Calculated properties

Q: What does r²SCAN+U+rVV10 fit to orders give for vanadium technetium chloride (VTcCl$_6$) in P$\bar{3}$1c (transition: Néel)?
A: The MFA antiferromagnetic transition temperature T_N by energy-mapping analysis is 362 K, the paramagnetic Curie temperature θ$_p$ by total-energy mapping of magnetic orders is -495 K and the magnon band width W$_{mag}$ (fit to spin configurations) is 58 meV.

Q: What does r²SCAN fit to orders give for CsAgCoF5 in C2/c (transition: Néel)?
A: The MFA antiferromagnetic transition temperature T_N by energy-mapping analysis is 187 K, the paramagnetic Curie temperature θ$_p$ by total-energy mapping of magnetic orders is -189 K, the magnon band width W$_{mag}$ (fit to spin configurations) is 24 meV and the spin-wave velocity v$_{sw}$ from exchange constants fitted to different magnetic orders is 13.7 km/s.

Task: estimate the r²SCAN+U fit to orders, mean field result for perovskite KNiF3 in Pm-3m (transition: Néel).
Answer: MFA antiferromagnetic transition temperature T_N by energy-mapping analysis 270 K

Q: What does r²SCAN+U fit to orders give for bismuth ferrite in P4mm (transition: Néel)?
A: The MFA antiferromagnetic transition temperature T_N by energy-mapping analysis is 519 K, the paramagnetic Curie temperature θ$_p$ by total-energy mapping of magnetic orders is -632 K, the magnon band width W$_{mag}$ (fit to spin configurations) is 55 meV and the spin-wave velocity v$_{sw}$ from exchange constants fitted to different magnetic orders is 21.9 km/s.
In the lab, BiFeO3 (R3c) shows a highest magnon energy of 72.5 meV (at 5 K, by inelastic neutron scattering, on co-aligned single crystals).